Calculated properties

Calculations on InAl6P7 [No. 160] (uniaxially strained by +1% along [11-20]) with HSE06 yield a calculated smallest direct gap of 2.798 eV, an energy relative to the unstrained cell of 0.826 meV/atom and a uniaxial stress, positive in tension of 1.264 GPa.
Calculations on Ba3Hf2O7 [No. 139] with r²SCAN (remark: doubtful) yield a hole mass (harmonic mean over directions) of 1.457 m_e.
With PBEsol+SOC, we obtain for MgVI4 [No. 12] (parallel spin alignment) a largest spin moment on one atom of 2.637 μB and a largest orbital moment on one atom, in size of 0.025 μB.
With HSE06, we obtain for UIr3B2 [No. 191] a volume of 13.4 Å³ per atom. In the lab, it shows a volume of 13.24 Å³/atom (diffraction).
Calculations on ScFe2Ga4 [No. 139] (under an applied pressure of 6 GPa) with PBEsol+DMFT yield a largest lasting moment of a d shell in the paramagnet of 1.185 μB, a largest instantaneous moment of a d shell of 2.022 μB and a mass enhancement of the quasiparticles of 2.888.
Calculations on RuIr4Si5 [No. 65] (in the unit cell of RuCo4Si5) with PBEsol yield a density of states within about 0.2 eV of the Fermi level of 0.570 states/eV per atom.
Calculations on Pd2Zn3 [P-3m1] (+1% biaxial strain in the (0001) plane) with LDA yield a density of states within about 0.2 eV of the Fermi level of 0.367 states/eV per atom, an energy relative to the unstrained cell of 2.078 meV/atom and a mean in-plane stress, positive in tension of 2.327 GPa.
With r2SCAN+rVV10, we obtain for alpha-TiCl3 [R-3] a largest spin moment on one atom of 0.865 μB.
Calculations on Ni2CuAuTe8 [No. 12] with rev-vdW-DF2 yield a density of states within about 0.4 eV of the Fermi level of 0.582 states/eV per atom.
With PBEsol, we obtain for Mg2CoSn [No. 194] a formation energy of -0.15 eV per atom.
With r²SCAN, we obtain for CrMoRu6 [No. 187] (uniaxially strained by +3% along [11-20]) a volume of 13.7 Å³ per atom.
Calculations on ordered IrRh2Al1.5Ga1.5 [No. 47] (uniaxially strained by +0.8% along [100]) with HSE06 yield an energy relative to the unstrained cell of 0.857 meV/atom and a uniaxial stress, positive in tension of 2.209 GPa.